Simulation summary

B6H24LaSc (P-31c, no. 163) / r2SCANh / mass of H2 liberated in step 1 per unit mass of starting material: 2.49 %
FeS5Y2 (I4/mmm, no. 139) / r2SCAN+rVV10 / maximum local magnetic moment: 3.44 μ_B / magnetic polarization J: 0.00 T / absolute value of the spin polarization at E_F: 0.00 % / ferromagnetic stabilization energy relative to the lowest competing magnetic order: -134 meV per magnetic atom
Fe8Al (R-3), (22-43) surface / r²SCAN / surface energy: 2.4 J/m²
Bi2CMg5 (C2/m, no. 12) / r2SCAN+rVV10 / cell volume per atom: 21 Å3/atom
scandium thiophosphate (ScPS4) (P-1, no. 2) / r2SCAN+rVV10 / B_0: 24 GPa
C2F4O4S (P2_1/c, no. 14), (100) face / r2SCAN+rVV10 / valence band maximum below the vacuum level: 8.8 eV
NbPdZn2 (P4/mmm) / r²SCAN / cell volume per atom: 15 Å3/atom
B19Br5FN17O2Sb4 (P1, no. 1), (013) face / r2SCAN+rVV10 / surface energy: 0.2 J/m²
C3Sr (Pnnm, no. 58) / r2SCAN+rVV10 / cell volume per atom: 14 Å3/atom
Cs6MgGe6Si2 (Pa-3) / HSE / calculated direct band gap: 2.20 eV / calculated density: 3.41 g/cm^3 / decomposition energy (negative if stable): 9 meV per atom
AgCl5Li2Na2 (Immm, no. 71) / HSE / calculated band gap: 4.3 eV
CrCuPt3S5 (P-1, no. 2) / r2SCAN+rVV10 / calculated density: 8.14 g/cm^3 / decomposition energy (negative if stable): 36 meV per atom / cohesive energy per atom: 4.76 eV per atom / DOS(E_F): 0.12 per eV per atom
Na2Se8Ti5 (C2/m, no. 12) / r²SCAN / formation energy: -1.3 eV per atom
Ga6B (P63/mcm) / r²SCAN / calculated density: 5.78 g/cm^3 / decomposition energy (negative if stable): 284 meV per atom / cohesive energy per atom: 3.03 eV per atom / DOS(E_F): 0.25 per eV per atom
O6TiY3 (P1, no. 1) / r2SCAN+U / formation energy: -3.7 eV per atom
Cr3Ga (Pm-3n, no. 223) / r²SCAN / formation energy: 0.0 eV per atom; vs expt.: formation enthalpy = -0.1223 eV/atom (powder, 298 K, direct synthesis calorimetry)